| Formula | Symmetry | Case | Method | Remark | Result | experimental value |
|---|---|---|---|---|---|---|
| tetragonal AgYF4 | No. 123 | on the lattice of AgSbF4 | HSE | - | calculated smallest direct gap 4.786 eV; median energy of the optical transitions 13.91 eV | - |
| Ga4AlAs2Sb3 | Imm2 | -2% biaxial strain in the (100) plane | r²SCAN | - | calculated smallest direct gap 0.551 eV | - |
| orthorhombic GeSi2O6 | No. 21 | - | HSE06@PBE | - | calculated smallest direct gap 6.711 eV | - |
| orthorhombic BaPbSn2O6 | No. 38 | - | GGA-PBEsol | - | calculated smallest direct gap 1.711 eV | - |
| rhombohedral ZnSc4As4S | No. 160 | -1.5% uniaxial strain along [11-20], other dimensions held | HSE | - | calculated smallest direct gap 1.897 eV | - |
| orthorhombic Cs2AuBi | No. 63 | +3% biaxial strain in the (100) plane, other dimensions held | GAM | - | calculated smallest direct gap 0.443 eV | - |
| monoclinic Al6AsP5 | No. 8 | -2% uniaxial strain along [001] | LDA | - | calculated smallest direct gap 1.626 eV | - |
| hexagonal RbPbBi | No. 186 | - | PBE0 | - | calculated smallest direct gap 1.081 eV | - |
| delafossite cuprous aluminate | No. 166 | -2% uniaxial strain along [0001] | GGA-PBEsol | - | calculated smallest direct gap 2.566 eV | - |
| ScIn2YN4 | Pmm2 | - | r²SCAN50 | - | calculated smallest direct gap 5.309 eV | - |
| tetragonal Ba2Y2O4IBr | No. 99 | - | HSE | - | calculated smallest direct gap 4.085 eV | - |
| monoclinic Pb3Te2Br2 | No. 12 | - | HSE | - | calculated smallest direct gap 1.556 eV | - |
| GeMgSe2 | Cmc21 | - | HSE12s | - | calculated smallest direct gap 0.642 eV; hole mass (harmonic mean over directions) 0.451 m_e | - |
| CdSiO3 | P21/c | +2% uniaxial strain along [010] | HSEsol | - | calculated smallest direct gap 4.341 eV | unstrained CdSiO3 (P21/c): band gap 5.1 eV (powder, 10 K, synchrotron UV-VUV luminescence excitation edge) |
| YNbS4 | I41/a | - | evGW0@r²SCAN | - | calculated smallest direct gap 2.059 eV | - |
| rhombohedral K2NaYCl6 | No. 148 | +3% biaxial strain in the (0001) plane, other dimensions held | HSE | - | calculated smallest direct gap 6.545 eV; median energy of the optical transitions 11.04 eV; energy relative to the unstrained cell 6.097 meV/atom; mean in-plane stress, positive in tension 1.147 GPa | - |
| tetragonal CsKOsO4 | No. 82 | - | HSE | - | calculated smallest direct gap 2.669 eV | - |
| monoclinic Li5AgO4 | No. 12 | - | TM | - | calculated smallest direct gap 1.607 eV | - |
| rhombohedral Cu2ScAlO4 | No. 166 | - | r²SCAN | - | calculated smallest direct gap 2.366 eV | - |
| monoclinic C6H4S4 | No. 14 | at 1.5 GPa | SG4 | - | calculated smallest direct gap 1.032 eV | - |
| Sb2STe2 | P2/m | +2% uniaxial strain along [010], other dimensions held | LDA | doubtful: the gap is so narrow that the bands may be crossed or inverted | calculated smallest direct gap 0.233 eV | - |
| Sc2InAlN4 | P4mm | - | HSE | - | calculated smallest direct gap 1.485 eV | - |
| monoclinic In2Al4PSb5 | No. 8 | - | HSE | - | calculated smallest direct gap 1.002 eV | - |
| orthorhombic GaNbF8 | No. 38 | on the lattice of InNbF8 | GW (G0W0 from PBEsol) | - | calculated smallest direct gap 7.623 eV; median energy of the optical transitions 14.78 eV | - |
| orthorhombic Ba2MgAs2 | No. 36 | - | r²SCAN0 | - | calculated smallest direct gap 2.370 eV | - |
| Cd5Be3S7Te | Cm | -3% uniaxial strain along [010] | r²SCAN | - | calculated smallest direct gap 1.631 eV | - |
| Mg4SnSiO8 | P3m1 | - | rMS-RPBEl | - | calculated smallest direct gap 3.176 eV | - |
| monoclinic LaAu2AlO4 | No. 12 | - | GGA-PBEsol | - | calculated smallest direct gap 1.548 eV | - |
| monoclinic Pb2Cd6Se7S | No. 8 | on the lattice of Pb2Sn6Se7S | HSE | - | calculated smallest direct gap 1.392 eV | - |
| monoclinic ZrTeSe4 | No. 12 | -3% biaxial strain in the (100) plane | r²SCAN+D3(BJ) | - | calculated smallest direct gap 0.641 eV | - |
| GaAlSe2 | P-6m2 | -3% biaxial strain in the (0001) plane, other dimensions held | HSE06+D3 | - | calculated smallest direct gap 3.118 eV; median energy of the optical transitions 6.189 eV; energy relative to the unstrained cell 18.50 meV/atom; mean in-plane stress, positive in tension -4.119 GPa | - |
| orthorhombic LiCuZnHfS4 | No. 16 | -1% uniaxial strain along [010] | r²SCAN | - | calculated smallest direct gap 1.696 eV | - |